Computed values

We ran r2SCAN+rVV10 on Y2Te3 in P21/m, #11 and found that its energy above hull (E_hull) is 46 meV/atom, its cohesive energy is 4.88 eV per atom, its density ρ is 5.31 g cm⁻³ and its DFT+SOC formation energy is -1.630 eV per atom.
We ran HSE06 on C6H12O4S in P21, #4 and found that its calculated VBM–CBM gap is 5.31 eV.
We ran HSE06 on M-YTaO4 in C2/c and found that its calculated minimum vertical gap between the valence and conduction bands is 5.91 eV, its calculated band gap with SOC is 5.75 eV and its calculated lowest direct bandgap including spin-orbit interaction is 5.91 eV. In the lab, YTaO4 (C2/c) shows a band gap of 5.0 eV (transmittance).
We ran r²SCAN on WFe4Pt5 in P4/mmm, #123 and found that its B0 is 231 GPa.